First-principles data

formula & symmetry & system & expt. & theory & remark & result \\
\hline
Al$_4$AsGaN$_2$P$_4$ & No. 8 & - & - & r²SCAN & - & electron effective mass m* 0.42 m_0 \\
NiPt$_3$ & No. 129 & - & - & GGA-PBEsol & - & mean atomic volume 13.9 Å^3/atom \\
ZrAl3-type Pd3In & I4/mmm & +0.5% uniaxial strain along [001] & - & GGA-PBEsol & doubtful: the average over energy may be far from the value at the Fermi level itself, and can even change the other way & density of states within about 0.2 eV of the Fermi energy 0.507 states/eV per atom \\
CaCd$_2$Cs$_2$Te$_4$ & No. 12 & - & - & PET-OMat-S (machine-learned potential) & - & isotropic shear modulus μ (Hill approximation) 9.48 GPa; E$_{Hill}$ 23.96 GPa; Poisson's ratio (Voigt–Reuss–Hill average) 0.264; speed of sound (longitudinal, polycrystalline) 2.473 km s⁻¹; transverse elastic wave velocity in the polycrystal 1.400 km s⁻¹; Debye temperature derived from elastic moduli 135.9 K \\
Mn$_4$TaTi & No. 164 & - & - & GGA-PBEsol & - & mean atomic volume 12.4 Å^3/atom \\
In2Se & P-3m1 & - & - & BEEF-vdW & doubtful: it includes the strain energy of another functional's geometry & formation energy from the elements -0.28 eV per atom \\
CsCl-type AlTi & - & - & AlTi (δ): formation enthalpy -73.9 kJ/mol & MACE-MPA-0 (machine-learned potential) & - & formation energy from the elements -0.27 eV per atom \\
D019 Fe$_3$Ga & No. 194 & -2% uniaxial deformation along [0001] & - & PBEsol+DMFT & - & calculated band gap 0.00 eV \\
C$_6$H$_6$INO & No. 4 & - & - & HISS+SOC & - & calculated E$_g$^dir 4.822 eV \\
CuO$_3$Rh & No. 12 & - & - & TASK & doubtful: the average over energy may be far from the value at the Fermi level itself, and can even change the other way & density of states within about 0.2 eV of the Fermi energy 0.736 states/eV per atom \\
InN$_4$Sc$_3$ & No. 221 & (001) biaxial strain, ε = +1% & - & DFT-LDA & - & mean atomic volume 11.5 Å^3/atom \\
Ta$_8$Zn & No. 139 & - & - & PET-OMAD-S (machine-learned potential) & - & formation energy from the elements 0.04 eV per atom \\
MnSnTe$_4$Tl$_2$ & No. 121 & - & a = 8.45 Å & HSE & - & crystallographic density D$_x$ 6.796 g cm⁻³; mean NN distance 2.976 Å; unit-cell parameter a 8.637 Å; c-axis lattice parameter 7.159 Å; average Sn-site bond length (4 nearest neighbors) 2.768 Å \\
InLaTe$_3$Zn & No. 63 & - & - & PET-OMat-S (machine-learned potential) & - & formation energy from the elements -0.85 eV per atom \\
Cu$_{13}$Pd$_2$ & No. 2 & - & - & EAM (force field) & - & mean atomic volume 12.3 Å^3/atom \\
9R-BaRuO3 & R-3m & +1% biaxial strain in the (0001) plane & - & MS1 & - & density of states within about 0.4 eV of the Fermi energy 0.593 states/eV per atom \\
Y2Zr2Rh3 & R-3m & - & - & MACE-MPA-0 (machine-learned potential) & without LO-TO splitting & ω$_{max}$(Γ) 188 1/cm \\
BaCd$_2$Rb$_2$Se$_4$ & No. 12 & - & - & PET-OMat-S (machine-learned potential) & - & incompressibility 15 GPa \\
chalcopyrite P$_2$SnZn & No. 122 & (110) biaxial strain, ε = +3% & unstrained P2SnZn (chalcopyrite, I-42d): band gap 1.45 eV & HSE & - & calculated band gap 1.23 eV \\
C$_2$Hf$_5$P$_2$Zr & No. 38 & (100) biaxial strain, ε = +3% & - & HSE & - & calculated band gap 0.00 eV \\
Ag$_2$BaCu$_2$EuGe$_4$ & No. 21 & +2% uniaxial deformation along [001] & - & GGA-PBEsol & - & magnetic moment 0.68 Bohr magnetons per atom \\
B1 ClRb & - & - & density 2.8 g/cm³ (cubic, given as specific gravity), a = 6.56 Å (NaCl type (B1)) & GGA-PBEsol & - & crystallographic density D$_x$ 2.867 g cm⁻³; mean NN distance 3.272 Å; unit-cell parameter a 6.543 Å; average Rb-site bond length (6 nearest neighbors) 3.272 Å \\
CoFe$_9$Pt$_2$ & No. 12 & - & - & WC & - & magnetic moment 2.25 Bohr magnetons per atom \\
BaMoO$_4$ & No. 88 & under an applied pressure of 16 GPa & - & GGA-PBEsol & - & electron effective mass m* 1.86 m_0 \\
CN$_2$OSe$_2$ & No. 19 & - & - & rev-vdW-DF2 & - & crystallographic density D$_x$ 3.261 g cm⁻³; mean NN distance 1.548 Å; unit-cell parameter a 4.398 Å; average Se-site bond length (2 nearest neighbors) 1.780 Å \\
Cs3GaF6 & I4/mmm & - & - & r²SCAN & - & median optical excitation energy 14.08 eV \\
SbO2IF8 & P21/c & at 6 GPa & - & DD-PBE0 & - & calculated E$_g$^dir 6.984 eV \\
K$_2$Se$_2$Zn & No. 72 & - & - & PET-OMat-S (machine-learned potential) & - & isotropic shear modulus μ (Hill approximation) 10.19 GPa; E$_{Hill}$ 26.28 GPa; Poisson's ratio (Voigt–Reuss–Hill average) 0.289; speed of sound (longitudinal, polycrystalline) 3.240 km s⁻¹; transverse elastic wave velocity in the polycrystal 1.764 km s⁻¹; Debye temperature derived from elastic moduli 187.4 K \\
PdSe & No. 186 & - & - & HSE & doubtful: it includes the strain energy of another functional's geometry & formation energy from the elements -0.10 eV per atom \\
B$_4$Fe$_3$Mo & No. 6 & - & - & GGA-PBEsol & - & mean atomic volume 8.5 Å^3/atom \\
Ag$_2$AuGa$_4$Sr & No. 139 & +2.4% uniaxial deformation along [001] & - & r²SCAN & - & average Poisson strain -1.046 % \\
AlCu$_{10}$Pt & No. 189 & - & - & SCAN+rVV10 & doubtful & optical constant n at 589 nm 1.827 \\